First-principles data

Sr2CoIrIn4 (Amm2) by r2SCAN → average DOS within approximately ±0.2 eV of the Fermi level 0.656 states/eV per atom
tetragonal Ba2ScAuO4 (#123) by MACE-MPA-0 (machine-learned potential) → E_form -2.61 eV/atom
orthorhombic MgSiN2, +2.4% axial strain along [100] at fixed cross-section by r2SCAN+D3(BJ) → calculated direct band gap 4.941 eV [measured: MgSiN2 (Pna21): smallest direct gap 6.35 eV (film, optical transmittance)]
In3Ga3P4Sb2 (P3m1) by PBEsol (remark: without LO-TO splitting) → highest phonon wavenumber at q = 0 (without LO–TO splitting) 353 cm^-1
rhombohedral MgCN2 (#166) by HSE06 → calculated direct band gap 2.167 eV
hexagonal ZrTiSi (#189) by WC → calculated band gap 0.00 eV
tetragonal Ba2Cu2CoO2Se2 (#139) by PET-OMat-S (machine-learned potential) → average volume per atom 18.9 Å³ per atom
tetragonal Ca2YCu3 (#123) by r2SCAN → density 4.589 g/cm3, nearest-neighbor distance averaged over all atoms 2.985 angstrom, lattice constant a 3.522 angstrom, unit cell dimension c 10.49 angstrom, mean distance between the Cu site and its first-shell neighbors 3.190 angstrom
ZnSe (R3m), -1% biaxial strain in the (0001) plane by HSE06 → calculated direct band gap 2.389 eV, strain energy 1.890 meV per atom, mean biaxial stress (tension positive) -1.325 GPa [measured: ZnSe (F-43m): band gap 2.7 eV (p-type)]
tetragonal ScZr2Zn (#119) by r2SCAN → E_form -0.08 eV/atom
1T-ZrTe2 (P-3m1), +1% uniaxial strain along [11-20] by LDA (VWN) → calculated band gap 0.00 eV
rhombohedral Sn3Si4C3 (#160), +1% (0001) biaxial strain by r2SCAN → average volume per atom 18.2 Å³ per atom
orthorhombic Al3BP3As (#25), +0.75% (001) biaxial strain by PBEsol (remark: doubtful) → low-frequency dielectric constant 11.6
tetragonal Al2B3N5 (#119), at 2.5 GPa by SCAN → calculated band gap 3.03 eV
trigonal Pt2SSe2Te (#156) by r2SCAN+rVV10 → lattice constant a 3.763 angstrom, unit cell dimension c 10.52 angstrom, density 9.111 g/cm3, nearest-neighbor distance averaged over all atoms 2.523 angstrom
TaMo2Cu6Al3 (Cmmm) by rev-vdW-DF2 (remark: doubtful: it includes the strain energy of another functional's geometry) → E_form -0.05 eV/atom